Computed values

- Li2Ba2SbBi [P-6m2], (11-20) surface, 12.3 Å film: DFT (LDA) E_vac − E_CBM 3.05 eV
- Na3GaF6 [R-3], neutral F interstitial, 30-atom cell: DFT (LDA) net spin magnetization integrated over the cell 1 Bohr magnetons, max. atomic spin moment m_s 0.508 Bohr magnetons
- La2Cu6P3 [P-62m]: DFT-r2SCAN lattice parameter a 7.223 angstrom, lattice constant c 3.997 angstrom, ρ_calc 6.915 g/cm^3, nearest-neighbor distance averaged over all atoms 2.475 angstrom, minimum atomic pair distance r_min 2.338 angstrom
- Hf2PtGa2 [C2/m]: SG4 density of states within about 0.2 eV of the Fermi energy 0.671 states/eV per atom
- SnSeTe(010) [Pnma, #62], 8.0 Å thick film: WC computed band gap E_g 0.46 eV
- InPd₂U₂(100) [P4/mbm, #127], 11.2 Å thick film: DFT-PBEsol net spin moment 0.97 μ_B/atom
- TlAlF4 [C2/c], neutral F vacancy (2-fold site), 24-atom cell: DFT-r2SCAN mean radial displacement of the defect's first coordination shell (positive outward) 0.001 angstrom, max. displacement of host atoms 0.225 angstrom
- In₄AuIrSr₂(010) [Amm2, #38], 11.2 Å thick film: DFT (LDA) (remark: doubtful: it includes the strain energy of another functional's geometry) surface energy per unit area 1.19 J/m²
- Sr3Pt7Au2 [C2/m]: vdW-DF3-opt1 density of states within about 0.4 eV of the Fermi energy 0.523 states/eV per atom
- SnGe4Si7 [Cm]: DFT-HSE06 computed band gap E_g 0.79 eV
- manganese mononitride [I4/mmm, #139]: DFT-PBEsol lattice parameter a 2.903 angstrom, lattice constant c 4.039 angstrom [measured: a = 2.994, c = 4.175 Å (synchrotron powder X-ray diffraction)]
- Ta₅Si₃N [P6₃/mcm, #193]: DFT-r2SCAN density of states within about 0.4 eV of the Fermi energy 0.345 states/eV per atom
- Cu₂Ta [P6/mmm, #191]: SG4 density of states within about 0.4 eV of the Fermi energy 0.334 states/eV per atom
- KPbF2Br [C2/c], Rb substituting for K, 1 in 6: PET-OMAD-S (machine-learned potential) energy of substitution 0.11 eV
- LaYNiCu [F-43m], (110) surface, 9.8 Å film: optB88-vdW WF 2.24 eV
- InZrSc, slab model of the (100) surface, ≈8 Å thick, In → Pb substitution at the outermost In sites: DFT-HSE06 computed band gap E_g 0.00 eV
- Ni₈LaCa₃ [R3m, #160]: DFT-r2SCAN density of states within about 0.4 eV of the Fermi energy 0.753 states/eV per atom
- Zr₃Nb₂HfGeSi₂ [Amm2, #38]: PBEsol+DMFT largest screened d-shell local moment in the paramagnetic phase 0.069 Bohr magnetons, largest unscreened (instantaneous) d-shell local moment 1.721 Bohr magnetons, mass enhancement m*/m 1.046
- AgPtSc(100) [P4/nmm, #129], 8.7 Å thick film: DFT-HSE06 (remark: doubtful: it includes the strain energy of another functional's geometry) surface energy per unit area 1.50 J/m²
- BaSbSe₂F [P2₁/c, #14]: HSE12+SOC (remark: doubtful: differences from other cells or methods may come from unequal k-meshes, smearings or other settings) m_e* 0.38 m₀
- CoRh₂Mo [Amm2, #38]: DFT-HSE06 computed band gap E_g 0.00 eV
- NbSiC₂(100) [Pmn2₁, #31], 9.5 Å thick film: DFT-HSE06 WF 4.14 eV
- GaAu₂Mn [Pmmm, #47]: PBEsol+DMFT largest screened d-shell local moment in the paramagnetic phase 3.745 Bohr magnetons, largest unscreened (instantaneous) d-shell local moment 3.843 Bohr magnetons
- CuAl2-type NiTa₂: DFT-HSE06 (remark: doubtful: it includes the strain energy of another functional's geometry) E_f -0.22 eV/atom